First-principles data

## HfSnO<sub>4</sub> (010) surface in Cmmm, #65, thickness t = 13.6 Å
LDA results
ionization potential: 7.55 eV

## SnSiGe2 in R3m, (11-20) surface, 4.2 Å film, hydrogen-capped
PBE results
ionization potential: 5.01 eV

## C in Fd-3m, (111) surface, 8.2 Å film, hydrogen-capped
LDA results
ionization potential: 3.92 eV

## ScAlO<sub>3</sub> (11-20) surface in R3c, #161, thickness t = 7.6 Å
PBEsol results
ionization potential: 6.59 eV

## antifluorite Mg<sub>2</sub>Sn (111) surface in Fm-3m, #225, thickness t = 11.8 Å
revPBE results
ionization potential: 3.29 eV

## BiSbSe<sub>2</sub>Te in R3m, #160, 2D form, 1-layer-thick film
HSE06 results
remark: doubtful
ionization potential: 5.92 eV

## AgCl, (001) slab, about 11 Å thick, with sodium in place of the outermost silver
PBE+D3 results
ionization potential: 4.82 eV

## β-Sn3N4 in P63/m, (0001) surface, 8.6 Å film
PBEsol results
ionization potential: 5.80 eV
lab value: Sn3N4 (Fd-3m): ionisation energy 5.9 eV (film)